HSE12 gives the (0001) face of Pt3Al2 (space group P63/mmc) (d_slab = 13.0 Å) a density of states N(E) averaged over approximately E_F ± 0.2 eV of 0.239 states/eV per atom. SOGGA gives a Si(In) center in InGa5P6 (space group R3) (substituted fraction x = 1/4) (remark: doubtful: the result may owe much to the strain of another method's geometry) a calculated largest spacing between adjacent energy levels near the Fermi level of 1.050 eV. DFT-PBEsol predicts that the (1 0 0) face of PrTiGe (space group P4/nmm) (d_slab = 8.0 Å) has a surface formation energy of 1.36 J/m^2. DFT-r2SCAN gives the (1 1 0) face of HfZr4Zn (space group P4/mmm) (d_slab = 8.9 Å) a density of states N(E) averaged over approximately E_F ± 0.2 eV of 1.522 states/eV per atom. DFT (LDA) predicts that the (0 1 0) face of InAl3AsSb3 (space group Cm) (d_slab = 8.7 Å) has an ionization potential (IP) of 5.10 eV. DFT (LDA) predicts that Y3PtAu2In3 (space group P-62m) has a density of states N(E) averaged over approximately E_F ± 0.2 eV of 0.494 states/eV per atom. PET-OMat-S (machine-learned potential) gives the (1 0 0) face of Ti2Co2Cu (space group P4/mbm) (d_slab = 10.0 Å) a surface formation energy of 1.97 J/m^2. DFT-HSE06 gives TiW5Cu2 (space group P-4m2) a density of states N(E) averaged over approximately E_F ± 0.4 eV of 0.760 states/eV per atom. DFT-PBEsol predicts that MnNi4Si6 (space group I-42m) has a volume per atom of 13.1 Å^3/atom. DFT-PBEsol predicts that Sr3Cu2O5 (space group Immm) has a lowest Γ-point phonon frequency excluding acoustic modes (imaginary reported as negative) of 85.02 cm⁻¹. DFT-PBEsol predicts that NaBa3N (space group P63/mmc) has a density of states N(E) averaged over approximately E_F ± 0.4 eV of 0.807 states/eV per atom. HISS gives the (0 1 0) face of α-osmium tetraphosphide (d_slab = 9.3 Å) an ionization potential (IP) of 6.15 eV. DFT (LDA) gives the (1 0 0) face of BaIr2As2 (space group I4/mmm) (d_slab = 6.1 Å) a calculated bandgap energy of 0.00 eV. WC gives a Cu(Pt) center in Nb6PtAg (space group Pm-3) (substituted fraction x = 1/4) (remark: doubtful: it includes the strain energy of another functional's geometry) a ΔE_sub of 2.14 eV. mBEEF predicts that the (100) surface of BaAg2SnS2Se2 (space group C2) (4.1 Å film) has an electron affinity of 3.80 eV. DFT-HSE06 gives the (1 0 1) face of scheelite-type calcium molybdenum oxide (space group I41/a) (d_slab = 4.7 Å) an average nearest-neighbor distance ⟨d_NN⟩ of 1.837 Å, a distance between the top and bottom atomic planes of the slab of 4.280 Å and a closest atom–atom distance of 1.734 Å. HSE06+D3(BJ) predicts that Nb substituting for Pt (site 1 of 2) in SnPt3Se8 (space group P-3m1) (1 in 9) has a density of states N(E) averaged over approximately E_F ± 0.4 eV of 0.142 states/eV per atom. GAM predicts that RbCaCO3F (space group P-6m2) has a m_e* of 0.58 m0. PET-OMAD-S (machine-learned potential) predicts that Lu3In3Te2Se4 (space group P1) has a Voigt–Reuss–Hill shear modulus of 14.01 GPa, an E_VRH of 36.05 GPa, a highest Γ-point phonon frequency of the simulation cell of 156.7 cm⁻¹, a ΔE_mix vs. R3m LuInSe2 and R3m LuInTe2 of 6.610 meV per atom, a ν_VRH of 0.287 and a longitudinal wave velocity of the polycrystalline aggregate of 2.571 km s⁻¹. PET-OMAD-S (machine-learned potential) predicts that In substituting for Sn in ScCuSnSe2Te (space group Cmcm) (1 in 6) has a ΔE_sub of 0.01 eV. rVV10 gives a two-dimensional (2D) nanosheet of dialuminum triselenide (Al2Se3) (space group P3m1) (3 monolayers) a cleaving energy of 0.54 J/m^2. In experiments on YB4 (P4/mbm), the volume is 10.16 Å³/atom (diffraction). DFT-r2SCAN gives yttrium tetraboride (YB4) (space group P4/mbm) a volume per atom of 10.1 Å^3/atom. SevenNet-0 (machine-learned potential) gives Ti3Sn5O16 (space group C2) a formation energy per atom of -2.18 eV/atom. DFT-r2SCAN gives CaLa3Pt2 (space group Pmc21) a volume per atom of 28.6 Å^3/atom.